Computed values

crystal	space group	case	theory	calculated E_gap [eV]	experimental value
trigonal K2PtF6 (potassium platinum fluoride)	No. 164	(10-10) surface, film thickness 15.3 Å	HSE06@PBE	4.59	-
tetragonal ZrSnTe (zirconium tin telluride)	No. 129	(100) surface, film thickness 10.3 Å	PBE	0.00	-
wurtzite GaP	P63mc	-	PBE+D3	1.28	GaP (P63mc): band gap = 2.19 eV (nanostructure, film, 10 K, photoluminescence excitation)
HfSnO4	Pmn21	-	PBE	2.37	-
hexagonal IrAl3 intermetallic	No. 194	-	PBE	0.00	-
tetragonal GeSiO4	No. 109	(110) surface, film thickness 6.5 Å	LDA	2.93	-
rhombohedral Ta2CS	No. 166	(11-20) surface, film thickness 11.3 Å	PBEsol	0.00	-
orthorhombic Si2CN4	No. 41	(100) surface, film thickness 13.8 Å	HSE06@PBE	5.16	-